First-principles data

Formula & Symmetry & System & Theory & Remark & Result & experiment \\
\hline
chalcopyrite CuGaTe2 & I-42d & +3% uniaxial strain along [100], other dimensions held & HSE & - & average distance from each atom to its closest neighbor 2.636 Å; smallest first-neighbour distance of tellurium 2.626 Å; largest Te–ligand distance in the first coordination shell 2.665 Å & - \\
FeSc2Si2 & P4/mbm, tetragonal & - & GGA-PBEsol & - & density ρ 4.278 g/cm3; average distance from each atom to its closest neighbor 2.497 Å; unit cell dimension a 6.214 Å; cell parameter along the c axis 4.059 Å; ⟨d⟩ from the Sc site to its 15 NNs 2.986 Å & - \\
CaCd5Se6 & C2/m, monoclinic & - & PET-OMat-S (machine-learned potential) & - & ΔEf -0.73 eV per atom & - \\
Zr6FeBi2 & P-62m, hexagonal & - & SevenNet-0 (machine-learned potential) & - & cell volume per atom 22.4 A^3/atom & - \\
AlPSiS & P3m1, trigonal & - & LDA (VWN) & - & hole eff. mass (directional harmonic avg.) 0.583 m_0 & - \\
Ba2AuAg3Pb4 & P-4m2, tetragonal & - & r²SCAN & - & density ρ 9.382 g/cm3; average distance from each atom to its closest neighbor 3.039 Å; unit cell dimension a 4.951 Å; cell parameter along the c axis 11.73 Å; d_avg (Pb site to first-shell neighbours) 2.896 Å & - \\
MgCd3SeTe3 & Amm2, orthorhombic & - & r²SCANh & - & calculated direct gap Eg,dir 1.662 eV & - \\
Mn2Ga2Si & P-3m1, trigonal & -1% biaxial strain in the (0001) plane & PET-OMat-S (machine-learned potential) & - & strain-induced change in total energy 2.231 meV per atom; average in-plane stress (tensile positive) -2.496 GPa & - \\
Li4Nb4SO7 & Cm, monoclinic & - & r²SCAN & - & cell volume per atom 10.4 A^3/atom & - \\
NpCuS2 & P2_1/c, monoclinic & - & DFT-LDA & - & ΔEf -0.94 eV per atom & - \\
C2N4O4Se3 & C2/c & - & r²SCAN & - & hole eff. mass (directional harmonic avg.) 4.801 m_0 & - \\
Ni2RhAl4 & R-3m, rhombohedral & - & PET-OMat-S (machine-learned potential) & - & lowest Γ-point phonon frequency excluding acoustic modes (imaginary reported as negative) 149.6 cm-1 & - \\
2H-GaS & - & -0.75% uniaxial strain along [11-20] & rev-vdW-DF2 & - & hole eff. mass (directional harmonic avg.) 0.384 m_0; strain-induced change in total energy 0.458 meV per atom; uniaxial stress (tension positive) -0.796 GPa & - \\
BiSeI & P2_1/m, monoclinic & - & HSE06+D3(BJ) & - & calculated direct gap Eg,dir 2.118 eV & BiSeI (Pnma): smallest direct gap 1.39 eV (film, room-temperature photoluminescence peak) \\
W2Ti & Cmcm, orthorhombic & on the lattice of W2Mo & GGA-PBEsol & - & average DOS within approximately ±0.2 eV of the Fermi level 0.881 states/eV per atom & - \\
V4N & Pm-3m & - & r²SCAN & - & cell volume per atom 11.9 A^3/atom & - \\
TaCo7 & Fm-3m, cubic & - & r²SCAN & - & magnetization M 1.21 μB/atom & - \\
Cd5Hg3S8 & P3m1, trigonal & P3m1 order with 25% unlike pairs & BEEF-vdW & - & cell volume per atom 27.1 A^3/atom & - \\
BaSrTe2O8 & P-3m1, trigonal & - & r²SCAN & - & calculated band gap 3.45 eV & - \\
MoMnIr2 & P4/mmm, tetragonal & - & WC & doubtful: it includes the strain energy of another functional's geometry & ΔEf -0.26 eV per atom & - \\
GaBP2 & P3m1 & - & v2-sregTM & - & calculated band gap 0.32 eV & - \\
Ti3Ir2NiPb2Si & Amm2 & on the lattice of Ti3Ir2NiGa2Si & DFT-LDA & - & average DOS within approximately ±0.2 eV of the Fermi level 0.873 states/eV per atom & - \\
NiPtAg4Cu10 & Pm & - & GGA-PBEsol & - & average DOS within approximately ±0.4 eV of the Fermi level 0.398 states/eV per atom & - \\
ScGaN2 & P3m1, trigonal & at 6 GPa & GGA-PBEsol & - & cell volume per atom 12.3 A^3/atom & - \\